Calculated properties

1. Ca₂AuN (space group Cmcm): PET-OMAD-S (machine-learned potential) mean atomic volume 19.1 A^3/atom; vs measured: volume = 19.89 Å³/atom (diffraction)
2. MgZnO2 (space group P4/mmm), 3 + 3 superlattice: PET-OMat-S (machine-learned potential) K0 156 GPa
3. B₂AsP (space group P-4m2), superlattice, 1/1 stacking: HSE06+BSE median optical transition energy E_med 5.959 eV
4. Hf₆MnInBi (space group P-6): DFT-PBEsol heat of formation -0.21 eV atom⁻¹
5. NaCuBrI (space group P3m1): DFT-PBEsol electron effective mass 0.21 m_0
6. NaLaNiCuAs₂ (space group P3m1), superlattice, 1/1 stacking: DFT (r2SCAN) heat of formation -0.77 eV atom⁻¹
7. ordered Hf₀.₅Ti₀.₅GeO₄ (space group I-4), superlattice, 1/1 stacking: TASK (remark: doubtful) hole effective mass mh* harmonically averaged over directions 1.676 m_0
8. LaYNi₂Au (space group Pmma), superlattice, 2/2 stacking: DFT (r2SCAN) average distance between Y and its 10 nearest neighbours 3.012 angstrom
9. fluorite-type SnO₂: hybrid DFT (HSE06) polycrystalline shear modulus in the Voigt-Reuss-Hill approximation 66.27 GPa, VRH-averaged elastic modulus E 182.0 GPa, elastic modulus C11 576.9 GPa, elastic modulus C12 69.89 GPa, elastic modulus C44 14.11 GPa, νH 0.373; vs measured: SnO2 (P42/mnm): Young's modulus = 230 GPa (typical, dense ceramic), Poisson's ratio = 0.291 (polycrystal, 293 K); SnO2 (cassiterite (rutile structure), P42/mnm): shear modulus = 101.8 GPa (298 K, isotropic average)
10. ordered Ba₀.₅Sr₀.₅AuSi (space group P-6m2), superlattice, 1/1 stacking: DFT (r2SCAN) density of states within about 0.4 eV of the Fermi energy 0.568 states/eV per atom
11. scheelite-type BaMoO₄: hybrid DFT (HSE06) calculated bandgap energy 5.71 eV; vs measured: optical gap = 4.3 eV (scheelite, powder, solid-state synthesis at 900 C, crystallite size 154 nm, UV-Vis absorption)
12. ordered BaZr₀.₅Ti₀.₅O₃ (space group Cmcm), superlattice, 2/2 stacking: DFT (r2SCAN) mean atomic volume 13.8 A^3/atom